We ran HSE06 on CaCu2Ga [R-3m] (on the lattice of CaCu2Al) and found that its bulk elastic modulus is 53 GPa.
We ran r2SCAN on CdGa4Se7 [C2/c] and found that its volume per atom is 27 Å3/atom.
When RbKS [Pnma] is calculated with r2SCAN, the cell parameter a is 8.246 Å, the unit cell dimension b is 5.004 Å, the cell length c is 9.464 Å, the density is 2.664 g cm⁻³ and the average nearest-neighbor distance is 3.216 Å.
When Ba6SnO8 [Fm-3m] is calculated with PBEsol, the bulk elastic modulus is 79 GPa.
We ran r2SCAN+D3(BJ) on GeTeS4 [P2/m] and found that its bulk elastic modulus is 35 GPa.
When BaSrAg2Au2Sn2Se8 [P2] (-2% biaxial strain in the (001) plane) is calculated with PET-MAD-S 1.6 (machine-learned potential), the strain-induced change in total energy is 3.174 meV/atom and the average in-plane stress (σxx + σyy)/2 (tensile > 0) is -0.888 GPa.
When TiRh2Al5 [Cm] (+0.8% uniaxial strain along [001]) is calculated with PBEsol, the volume per atom is 15 Å3/atom.
We ran r2SCAN on Ru2B3 [P6_3/mmc] (+1% biaxial strain in the (11-20) plane) and found that its lattice strain perpendicular to the (11-20) planes is -0.689 %.
When C15 CaNi2 [Fd-3m] is calculated with r2SCAN, the Poisson's ratio (Voigt–Reuss–Hill average) is 0.310, the longitudinal wave velocity of the polycrystalline aggregate is 5.275 km s⁻¹, the speed of sound (shear waves, polycrystal) is 2.769 km s⁻¹ and the θD from elastic constants is 373.8 K.
We ran r2SCAN on La2O3 [Pnma] (-1% biaxial strain in the (100) plane) and found that its volume per atom is 16 Å3/atom. Experimentally, unstrained La2O3 (Ia-3) has a volume of 18.62 Å³/atom (diffraction).
When Sr2SnBi2 [Immm] is calculated with r2SCAN, the volume per atom is 35 Å3/atom.
We ran PBEsol on MgCd5ZnTe7 [R3m] (+2% uniaxial strain along [11-20]) and found that its mh* (harmonic average over directions) is 0.204 m_0, its strain-induced change in total energy is 1.546 meV/atom and its axial stress under uniaxial loading (tensile positive) is 0.787 GPa.
When TiNiPtAl [F-43m] is calculated with r2SCAN+rVV10, the electronic DOS in a window of about ±0.2 eV centered on the Fermi energy is 0.779 states/eV per atom and the average electron speed at the Fermi level is 3.115 10⁵ m/s.
When YbMn2Pb2 [I4/mmm] is calculated with MS-B86bl (remark: not the ground state; doubtful: it relaxed to a cell whose proportions differ from the given one's by over 8%), the enthalpy of formation is 0.0 eV atom⁻¹.
We ran rVV10 on C8H8ClNO6 [P-1] (at 2 GPa) (remark: doubtful) and found that its mh* (harmonic average over directions) is 3.493 m_0.
We ran HSE06 on Cs3SbO4 [Imm2] and found that its volume per atom is 27 Å3/atom.
When InAl3PSb3 [Pmm2] is calculated with SOGGA11, the volume per atom is 28 Å3/atom.
When K2CdSnI6 [R3] is calculated with PBEsol (remark: without LO-TO splitting), the top zone-centre optical mode is 117 cm^-1.
When V4Mn5 [I4/mmm] is calculated with PET-OMat-S (machine-learned potential), the bulk elastic modulus is 199 GPa.
When MoPdSi [Pnma] is calculated with MACE-MPA-0 (machine-learned potential) (remark: doubtful: it relaxed to a cell whose proportions differ from the given one's by over 8%), the lowest q = 0 optical phonon frequency ν_opt (minus sign if imaginary) is 87.88 cm^-1.
When Sc3Cu4 [I4/mmm] is calculated with r2SCAN, the C13 is 75.06 GPa, the C33 is 134.9 GPa, the C44 is 49.62 GPa, the maximum atom-resolved spin moment is 0.337 μ_B, the Poisson's ratio (Voigt–Reuss–Hill average) is 0.304 and the longitudinal wave velocity of the polycrystalline aggregate is 5.170 km s⁻¹.
When Cs2MnF2Br4 [I4/mmm] is calculated with r2SCAN (remark: doubtful), the mh* (harmonic average over directions) is 1.116 m_0.
We ran PBEsol on Yb4Bi2O [I4/mmm] (remark: without LO-TO splitting) and found that its top zone-centre optical mode is 324 cm^-1.
When CoN [P63mc] is calculated with MACE-MPA-0 (machine-learned potential), the volume per atom is 10 Å3/atom.